AlB2-type VB₂ (P6/mmm) | TM | density of states within about 0.4 eV of the Fermi level 0.389 states/eV per atom
AlCdAsSe (R3m) | AFQMC | cohesive energy 3.242 eV/atom
Cu₃AsS₄ (P4̄3m) | rMS-RPBEl | volume 18.6 Å³ per atom [expt.: Cu3AsS4 (Pmn21): volume 18.46 Å³/atom (diffraction)]
iridarsenite (IrAs₂) | HSE06 | calculated smallest direct gap 1.561 eV
fluorite-type LaH2 (Fm-3m) | PBEsol | resistivity at 300 K 15.9 μΩ cm [expt.: resistivity 30 μΩ cm (295 K)]
ordered AlAs₀.₇₅Sb₀.₂₅ (R3m) | MACE-MPA-0 (machine-learned potential) | bulk modulus 72 GPa
Sn4Ge2SeTe5 (P3m1) | PET-OMat-S (machine-learned potential) | lowest optical phonon at the zone centre (negative if imaginary) 21.63 cm⁻¹
AuPt₂Mg₃ (P4/mmm) | AM05 | density of states within about 0.2 eV of the Fermi level 0.244 states/eV per atom | shear modulus (Hill average) 52.31 GPa | Young's modulus (Hill average) 136.8 GPa | elastic constant C11 185.2 GPa | elastic constant C12 77.43 GPa | elastic constant C13 100.6 GPa
RbBeP (P63/mmc), on the lattice of KBeP | PBEsol | calculated band gap 0.76 eV
pyrite-type SnO₂ (Pa3̄), +1% axial strain along [111] at fixed cross-section | PET-MAD-S 1.6 (machine-learned potential) | lowest optical phonon at the zone centre (negative if imaginary) 109.0 cm⁻¹
Ba2AuCu2 (R-3m) | PBEsol | elastic constant C11 56.51 GPa | elastic constant C12 42.68 GPa | elastic constant C13 1.86 GPa | elastic constant C33 28.34 GPa | elastic constant C44 -6.63 GPa | Drude plasma energy (mean over directions) 2.997 eV
ordered Cd₀.₇₅Zn₀.₂₅O (Pm), sheared by +3.6% between the [001] and [010] axes | PET-OMAD-S (machine-learned potential) | lowest optical phonon at the zone centre (negative if imaginary) 45.47 cm⁻¹
NbIrTiAl (F-43m) | PET-OMat-S (machine-learned potential) (remark: not the ground state) | energy of formation -0.45 eV per atom
V₂LuLaO₈ (I4̄m2), biaxially strained by +0.5% in the (001) plane | r²SCAN | calculated smallest direct gap 3.387 eV
ordered PdNi₂Zn₀.₅Cd₂.₅ (I4/mmm) | r²SCAN | energy of formation -0.12 eV per atom
Au₂NiSr (R3m) | LDA (remark: without LO-TO splitting) | top optical phonon 209 cm⁻¹